Computed values

According to PBEsol+SOC, Mn2OsSi in F-43m (at the lattice parameters of Mn2FeSi) has a density of states within about 0.2 eV of the Fermi energy of 0.329 states/eV per atom, a highest spin magnetic moment among all atomic sites of 2.094 Bohr magnetons and a magnitude of the largest atomic orbital magnetic moment of 0.042 Bohr magnetons. According to r2SCAN+rVV10, NbSi2 in P6/mmm has an energy relative to the P6422 phase of 509.6 meV/atom. According to HSE06, Mg2Cd3S3Se2 in Imm2 (+0.5% axial strain in the [001] direction) has a calculated band gap of 2.35 eV. At the r2SCAN-L level, Pb2Cd4Se3Te3 in Cm (at 3 GPa) shows an electron effective mass of 0.49 m_e. At the PET-OMat-S (machine-learned potential) level, PbSi7C2 in Imm2 shows a lowest zone-center optical phonon frequency (negative if imaginary) of 37.34 cm-1. According to LDA, L12 TaCo3 in Pm-3m has a volume of 11.3 Å³/atom. Experimentally, it has a volume of 12.36 Å³/atom (diffraction). According to PET-OMAD-S (machine-learned potential), Pt3Pd2In in Fddd ((001)-plane biaxial strain: -3%) has a volume of 15.1 Å³/atom. At the PBEsol level, Rb2FeBr5 in I4mm (remark: not the ground state) shows a calculated band gap of 0.29 eV. According to CHGNet 0.3.0 (machine-learned potential), M-Nb2O5 in I4/mmm (-1% axial strain in the [110] direction) has a strain energy of 1.018 meV/atom and a uniaxial stress σ (positive in tension) of -2.117 GPa. At the r²SCAN level, TiMoMn4 in F-43m ((001)-plane biaxial strain: -0.8%) shows a volume of 12.2 Å³/atom. According to N12-SX, Ta3Ir4Al in P4/mmm has a density of states within about 0.2 eV of the Fermi energy of 0.445 states/eV per atom. At the PBEsol level, NaBaAgGeS4 in I-4 (remark: doubtful) shows an electron effective mass of 0.28 m_e. At the HSE06 level, Sc4Mn4PbSi3 in I4mm (collinear AFM, moments changing sign from one (110) plane to the next) shows a calculated band gap of 0.00 eV. According to SevenNet-l3i5 (machine-learned potential), Y2Pd5Si2 in P4/mmm has a lowest zone-center optical phonon frequency (negative if imaginary) of 71.77 cm-1. According to HSE06, TaWHf2C4 in C2/m has an E_f of -0.71 eV atom⁻¹. At the HSE06 level, PbZrP2O8 in C2/m (remark: doubtful) shows an electron effective mass of 1.68 m_e.